Simulation summary

## CaV2O6 (space group C2/m)
revPBE results
remark: it relaxed far from the starting structure
ε(0): 12.7
expt.: static permittivity = 10.2 (powder, microwave dielectric measurement)

## orthorhombic sodium ditungstate (space group No. 64)
BLYP results
V/N: 15.5 Å^3/atom
expt.: volume = 14.36 Å³/atom (diffraction)

## orthorhombic cesium thiocyanate (space group No. 62)
LAK results
formation energy: -0.60 eV per atom
expt.: formation enthalpy = -50 kcal/mol (298 K, thiocyanate)

## cubic ruthenium dioxide (space group No. 205)
PBE results
B0: 281 GPa
expt.: bulk modulus = 399 GPa (cubic Pa-3)

## monoclinic IO7Sb5 (space group No. 14)
LDA results
formation energy: -1.42 eV per atom

## orthorhombic CsGeSe4Sm (space group No. 19), r2SCAN+rVV10 optimized structure
HSE06 results
remark: 4f levels left out
computed Eg: 2.57 eV
expt.: band gap = 2.2 eV

## cubic uranium trisilicide (space group No. 221)
SCAN results
μ_spin(U): 0.00 μB

## α-strontium phosphate (space group No. 166)
revPBE+D3 results
C33: 187 GPa
C44: 42.2 GPa
C66: 43.8 GPa

## tetragonal dicobalt boride (space group No. 140)
optB86b-vdW results
V/N: 8.6 Å^3/atom
expt.: volume = 8.85 Å³/atom (diffraction)

## chalcopyrite silver gallium selenide
MS2 results
computed Eg: 0.64 eV
expt.: band gap = 1.8 eV

## cubic NdPt2 (space group No. 227)
r2SCAN+rVV10 results
V/N: 19.2 Å^3/atom
expt.: volume = 18.98 Å³/atom (diffraction)

## tetragonal Ba2NbO6Tb (space group No. 87)
HSE06 results
remark: 4f levels left out
computed Eg: 4.65 eV

## zinc-blende boron arsenide
r2SCAN+D4 results
orientation-averaged shear modulus G: 139 GPa
tensile modulus (isotropic): 316 GPa
effective isotropic Poisson ratio: 0.134
C11: 294 GPa
C12: 68.9 GPa
C13: 68.9 GPa
expt.: shear modulus = 128 GPa (zincblende, single crystal, averaged), Young's modulus = 388 GPa (cubic, single crystal), Poisson's ratio = 0.22 (cubic), C11 = 285 GPa (zinc blende, single crystal, surface acoustic waves and picosecond ultrasonics), C12 = 79.5 GPa (cubic, single crystal, 298 K)

## orthorhombic C2NiY (space group No. 38)
LAK results
longitudinal elastic wave velocity: 7.09 km/s
S-wave velocity VS: 4.15 km/s
characteristic Debye temperature Θ: 586 K
expt.: C2NiY (Cm): Debye temperature = 582 K (calorimetric, relaxation calorimetry)

## orthorhombic Ag2NbP2S8 (space group No. 62)
r2SCAN0 results
formation energy: -0.56 eV per atom

## SmAlO3 (space group Pnma)
SCAN results
lattice parameter along the a axis: 5.279 Å
b-axis lattice constant: 7.460 Å
lattice parameter c: 5.269 Å
expt.: a = 5.29, b = 7.474, c = 5.291 Å (diffraction, on the paper's own axes)